Computed values

HSEsol predicts that CuIn2MnPt2Ti2 (space group P-4m2) (remark: doubtful: the cell isn't fully relaxed) has a volume per atom of 15.8 A^3/atom.
DFT (r2SCAN) predicts that PbSnTe2 (space group P4/mmm) (-2.25% biaxial strain in the (001) plane, other dimensions held) has an average distance from each atom to its closest neighbor of 3.154 Å, a shortest Pb–neighbor distance in the first coordination shell of 3.154 Å and a first-shell Pb bond distance (max.) of 3.235 Å.
DFT (LDA) predicts that Ge4HfNi4Zr2 (space group Immm) (remark: doubtful: it includes the strain energy of another functional's geometry) has a formation energy from the elements of -0.78 eV/atom.
DFT (LDA) gives SSeSi (space group P2_1/c) (-2% uniaxial strain along [001]) a directional harmonic mean hole mass ⟨1/mh*⟩⁻¹ of 1.472 m0, an E_strain of 1.709 meV/atom and a σ_uniaxial (tensile > 0) of -0.916 GPa.
DFT (LDA) gives 4H-tin(IV) sulfide (space group P6_3mc) (-2% uniaxial strain along [11-20]) an energy at which optical absorption first reaches 10 per micrometre of 2.478 eV, a 589 nm reflectivity of 29.83 %, a refractive index at 589 nm of 3.385, an optical extinction coefficient at a wavelength of 589 nm of 0.262, a refractive index at 193 nm of 2.368 and an optical extinction coefficient at a wavelength of 193 nm of 2.585. In the lab, unstrained SnS2 (P-3m1) shows a refractive index of 2.16 (along c).
DFT (r2SCAN) predicts that Fe3Ni12Pt (space group P4/mmm) has a B0 of 212 GPa.
GAM gives CeIn2 (space group Cmmm) a formation energy from the elements of -0.42 eV/atom.
DFT-PBEsol gives C2CsCu (space group P4/mmm) a Voigt–Reuss–Hill shear modulus of 13.15 GPa, a Young's modulus (Voigt–Reuss–Hill average) of 34.39 GPa, a C11 of 24.96 GPa, a C12 of 14.81 GPa and a C13 of 0.20 GPa.
HSE06+D3(BJ) gives SeTeZr (space group P-3m1) a N(E) within ~0.4 eV of EF of 0.181 states/eV per atom.
hybrid DFT (HSE06) predicts that B6ScTi2 (space group P6/mmm) (on the lattice of ScV2B6) has a C33 of 576.4 GPa, a C44 of 320.6 GPa, a νH of 0.131, a polycrystalline P-wave velocity of 12.65 km s⁻¹, a polycrystalline transverse sound velocity of 8.242 km s⁻¹ and a Debye temperature derived from elastic moduli of 1330 K.
DFT (r2SCAN) predicts that Al4Pd5Y (space group P4/mmm) (on the lattice of ScPd5Al4) has an average distance from each atom to its closest neighbor of 2.636 Å and an avg. NN distance at the Y site (14 neighbors) of 3.094 Å.
HSE12s predicts that InSb2Zn2 (space group I4/mmm) has a calculated bandgap of 0.00 eV.
TASK predicts that Ge4Pd3Ru (space group Pm) (+1% biaxial strain in the (001) plane) has a N(E) within ~0.2 eV of EF of 0.337 states/eV per atom.
DFT (r2SCAN) gives Ru3MoN2 (space group P3m1) (on the lattice of Ta3MoN2) (remark: doubtful: a control may not isolate what it is meant to, or may not be quite as described) a N(E) within ~0.2 eV of EF of 0.618 states/eV per atom.
DFT (r2SCAN) predicts that ordered Hf0.5Ti0.5Fe2 (space group P-3m1) (remark: doubtful) has a polycrystalline transverse sound velocity of 3.155 km s⁻¹ and a Debye temperature derived from elastic moduli of 433.4 K.
DFT (r2SCAN) predicts that TiPdNi4 (space group F-43m) (+2.4% uniaxial strain along [001], other dimensions held) has a N(E) within ~0.2 eV of EF of 0.987 states/eV per atom, an E_strain of 6.414 meV/atom and a σ_uniaxial (tensile > 0) of 7.394 GPa.
DFT (r2SCAN) predicts that MgO6PbTiZn (space group R3) (remark: doubtful) has an electron effective mass m* of 0.53 m0.
rVV10 predicts that C28H12F4N4O2S2 (space group P-1) (at 4 GPa) (remark: doubtful: the gap is so narrow that the bands may be inverted) has an electron effective mass m* of 1.28 m0.
vdW-DF2 gives monoclinic CBr4 (space group C2/c) (at 2 GPa) an electron effective mass m* of 2.02 m0.
DFT-PBEsol predicts that CrH6Rb3 (space group Fm-3m) has an electron effective mass m* of 0.67 m0.
GW (G0W0 from r2SCAN) gives F8Ga2Zr (space group C2/m) a calculated min. direct gap of 7.232 eV.
AM05 gives La4MgZn2 (space group R-3m) (remark: doubtful: it includes the strain energy of another functional's geometry) a formation energy from the elements of -0.09 eV/atom.
SevenNet-0 (machine-learned potential) gives AlMg3Sc4 (space group P4/mmm) a formation energy from the elements of -0.16 eV/atom.
M08-HX gives MgSSe2Te3Zn5 (space group Pm) a calculated min. direct gap of 4.263 eV.
rVV10 gives krypton (Kr) (space group Fm-3m) (at 2 GPa) (remark: doubtful) a directional harmonic mean hole mass ⟨1/mh*⟩⁻¹ of 1.197 m0.
SevenNet-l3i5 (machine-learned potential) predicts that MnNiZn2 (space group I4/mmm) (at 3 GPa) has a volume per atom of 12.7 A^3/atom.
hybrid DFT (HSE06) gives In2Cu2BiSb (space group P-4m2) (at 2 GPa) a calculated bandgap of 0.00 eV.
hybrid DFT (HSE06) predicts that Ag2In2MgSr (space group P-3m1) has a calculated bandgap of 0.00 eV.
DFT (r2SCAN) gives Cd4PbSe5 (space group Imm2) (-3% uniaxial strain along [001]) a calculated min. direct gap of 1.815 eV.
DFT (r2SCAN) gives iridium monosilicide (IrSi) (space group P2_1/c) (-1.2% biaxial strain in the (001) plane) a volume per atom of 13.7 A^3/atom. When unstrained IrSi (Pnma) is measured, the volume is 13.99 Å³/atom (diffraction).
hybrid DFT (HSE06) predicts that HgMg2S2Te (space group P3m1) (+1% uniaxial strain along [0001]) has a volume per atom of 27.0 A^3/atom.
DFT (LDA) gives Hf2SSe5Sn (space group P3m1) (remark: doubtful: it includes the strain energy of another functional's geometry) a formation energy from the elements of -1.04 eV/atom.